## Ga2Au2Pd3 in C2/m, monoclinic
DFT-r2SCAN results
volume per atom: 16.1 Å3/atom

## barium orthotitanate (Ba2TiO4) in I4/mmm, tetragonal
DFT-HSE06 results
volume per atom: 15.2 Å3/atom
observed: Ba2TiO4 (P21/c): volume = 17.61 Å³/atom (diffraction)

## niningerite (magnesium sulfide)
vdW-DF3-opt2 results
volume per atom: 17.6 Å3/atom
observed: volume = 17.61 Å³/atom (diffraction)

## BiSr2SbO4BrCl in Pm, monoclinic
DFT-PBEsol results
volume per atom: 21.7 Å3/atom